Simulation summary

[SevenNet-0 (machine-learned potential)] Fe4B3 (space group C2/c): formation energy from the elements = -0.37 eV/atom
[MACE-MPA-0 (machine-learned potential)] Li3V2SbO6 (space group C2/m): volume = 10.7 Å^3/atom
[DFT-LDA] AuAg9In2 (space group P4/mmm) (remark: doubtful): N(E) within ~0.4 eV of E_F = 0.249 states/eV per atom
[SevenNet-0 (machine-learned potential)] RuVO4 (space group Cmmm) (remark: doubtful: it relaxed to a cell whose proportions differ from the given one's by over 8%): Voigt–Reuss–Hill shear modulus = 66.54 GPa, Young's modulus (Voigt–Reuss–Hill average) = 181.9 GPa
[WC] LiZrNbAg (space group Pmm2): N(E) within ~0.2 eV of E_F = 0.950 states/eV per atom
[HSE06@PBE] GeSi2N4 (space group Cc), -1% biaxial strain in the (010) plane: calculated min. direct gap = 4.811 eV
[SevenNet-0 (machine-learned potential)] Hf2SiN4 (space group R3m) (remark: doubtful: it relaxed to a cell whose proportions differ from the given one's by over 8%): formation energy from the elements = -1.32 eV/atom
[DFT (PBEsol)] ScZnAlO4 (space group R3m), -1.2% biaxial strain in the (0001) plane: strain energy per atom = 3.084 meV per atom, average in-plane stress (tensile positive) = -3.948 GPa
[DFT (PBE)] Cs2Zn3N2Se (space group P6/mmm): volume = 30.6 Å^3/atom
[DFT (PBE)] ordered PbS0.5Te0.5 (space group C2/m): volume = 37.6 Å^3/atom
[PET-MAD-S 1.6 (machine-learned potential)] HfZrTi2N4 (space group Cm), +3% uniaxial strain along [010]: strain energy per atom = 8.921 meV per atom, tension-positive uniaxial stress = 8.892 GPa
[DFT-LDA] Co2ReGa (space group Fm-3m): calculated band gap = 0.00 eV
[PET-OMat-S (machine-learned potential)] NbRuO4 (space group Cmmm): lowest zone-center optical phonon frequency (negative if imaginary) = -84.64 1/cm
[DFT (PBEsol)] MnCu7As4 (space group Amm2): magnetic moment = 0.27 μB per atom
[PET-OMAD-S (machine-learned potential)] cubic tungstic oxide, -1% biaxial strain in the (001) plane: volume = 13.5 Å^3/atom; vs measured: unstrained WO3 (P21/c): volume = 13.22 Å³/atom (diffraction)
[CHGNet 0.3.0 (machine-learned potential)] SnSi6C7 (space group R3m), +2.25% shear strain between [0001] and [1-100]: strain energy per atom = 1.150 meV per atom, shearing stress (τ) = 1.343 GPa
[MACE-MPA-0 (machine-learned potential)] Fe2Co3Ni3 (space group P-4m2): Voigt–Reuss–Hill shear modulus = 87.09 GPa, Young's modulus (Voigt–Reuss–Hill average) = 225.0 GPa, elastic modulus C11 = 241.5 GPa, elastic modulus C12 = 137.1 GPa, elastic modulus C13 = 151.5 GPa, elastic modulus C33 = 259.5 GPa
[DFT-LDA] AsSbSeTe2, sheet: E_vac − E_VBM = 4.70 eV
[AM05] cubic perovskite lead titanium oxide, started as Pmmm: total energy with respect to the P4mm structure = 25.99 meV per atom
[r2SCAN meta-GGA] Ti3TaNb4Ru8 (space group P4mm), at 16 GPa: a-axis lattice constant = 3.002 angstrom, cell parameter along the c axis = 25.59 angstrom, crystal density = 10.84 g/cm^3, mean NN distance = 2.627 angstrom, minimum distance from Ru to its nearest neighbors = 2.568 angstrom, ΔV/V = -5.704 %
[r2SCAN meta-GGA] Ca3Hg2 (space group P4/mbm): formation energy from the elements = -0.51 eV/atom; vs measured: formation enthalpy = -239 kJ/mol (298 K, Knudsen effusion mass spectrometry)
[r2SCAN+rVV10] MnFe6Co (space group I4/mmm) (remark: doubtful): configurational energy relative to the ordered P4/mmm structure containing 0% unlike pairs = 21.01 meV per atom
[SevenNet-l3i5 (machine-learned potential)] CaPbZr2O6 (space group P4/mmm): formation energy from the elements = -2.72 eV/atom
[DFT-LDA] TiSi (titanium monosilicide) (space group Cmmm), +2% biaxial strain in the (001) plane, other dimensions held: N(E) within ~0.2 eV of E_F = 0.555 states/eV per atom, strain energy per atom = 10.71 meV per atom, average in-plane stress (tensile positive) = 5.840 GPa
[r2SCAN meta-GGA] In6Al2P7As (space group P3m1): volume = 24.7 Å^3/atom
[DFT (PBE)] zircon-type calcium chromate: lowest zone-center optical phonon frequency (negative if imaginary) = 76.35 1/cm, mean high-frequency relative permittivity = 3.553, directionally averaged long-wavelength refractive index = 1.885, optical birefringence (extraordinary minus ordinary) = 0.116
[r2SCAN+rVV10] alpha-SnO (space group P4/nmm): formation energy from the elements = -1.43 eV/atom; vs measured: formation enthalpy = -280.7 kJ/mol (298 K)
[DFT (PBE)] WAl4 (space group I4/m), +2.4% biaxial strain in the (100) plane: cell parameter along the c axis = 3.672 angstrom
[DFT (PBE)] Pd11Ni2Ga3Al2 (space group C2/m): a-axis lattice constant = 24.24 angstrom, b = 4.010 angstrom, cell parameter along the c axis = 5.497 angstrom, cell angle beta (conventional cell) = 102.1 deg
[RPBE] Sr2GaSbO6 (space group Fm-3m) (remark: doubtful: the gap is so narrow that the bands may be crossed or inverted): calculated band gap = 0.08 eV; vs measured: Sr2GaSbO6 (B-site ordered tetragonal double perovskite, I4/m): band gap = 3.83 eV (powder, 300 K, diffuse reflectance)
[MACE-MPA-0 (machine-learned potential)] InAl2As3 (space group P3m1): Voigt–Reuss–Hill shear modulus = 27.52 GPa, Young's modulus (Voigt–Reuss–Hill average) = 72.63 GPa, elastic modulus C11 = 113.3 GPa, elastic modulus C12 = 48.08 GPa, elastic modulus C13 = 39.16 GPa, elastic modulus C33 = 125.2 GPa
[PET-OMat-S (machine-learned potential)] Li5SbO5 (space group C2/m), +1.5% uniaxial strain along [001]: strain energy per atom = 1.247 meV per atom, tension-positive uniaxial stress = 2.650 GPa